Computed values

CuSnBi (R-3m) | rVV10 | lowest optical-branch frequency at the BZ center (negative for an imaginary mode): 43.62 1/cm
PtPd2Cu (P4/mmm) | PET-MAD-S 1.6 (machine-learned potential) | Hill-averaged shear modulus G_H: 61.60 GPa | aggregate Young's modulus Y (VRH): 166.7 GPa | elastic stiffness constant C11: 240.0 GPa | elastic stiffness constant C12: 159.4 GPa | elastic stiffness constant C13: 165.6 GPa | elastic stiffness constant C33: 240.8 GPa
SnTe (tin telluride) (I4/mmm, #139) | r2SCAN+rVV10 | V/N: 32.8 A^3/atom [expt.: SnTe (Fm-3m): volume 31.11 Å³/atom (diffraction)]
Ga2GeO5 (Cmcm) | r2SCAN+D3(BJ) (remark: doubtful: it includes the strain energy of another functional's geometry) | enthalpy of formation: -1.95 eV atom⁻¹
AcCd2BiO6 (R3), -1.2% biaxial strain in the (0001) plane | HSEsol | computed bandgap: 2.22 eV
Mn5Al2C3 (manganese aluminum carbide) (R-3m, #166) | PET-OMat-S (machine-learned potential) (remark: without LO-TO splitting) | highest Γ-point phonon frequency: 657 1/cm
C2H8IN (C2/m, #12), external pressure of 3 GPa | HSE06+D3(BJ) (remark: doubtful) | hole effective mass (harmonic mean over directions): 2.575 mₑ
D019 Ti3Sn (P63/mmc), +1.5% uniaxial strain along [0001], other dimensions held | r²SCAN | elastic strain energy: 2.277 meV/atom | uniaxial stress σ (positive in tension): 3.347 GPa
Mo-Ru compound MoRu8 (I4/mmm, #139) | r²SCAN | V/N: 13.8 A^3/atom
CrAsS4 (C2/m, #12), initialized in form 1 of C2/m | r²SCAN | magnetization M: 0.50 μ_B/atom
MnAl2HfO6 (R3) | r²SCAN (remark: not the ground state; doubtful) | hole effective mass (harmonic mean over directions): 3.301 mₑ
Mg3CdZn3O7 (R3m), +2.4% biaxial strain in the (0001) plane | GGA-PBEsol | conduction-band effective mass: 0.19 mₑ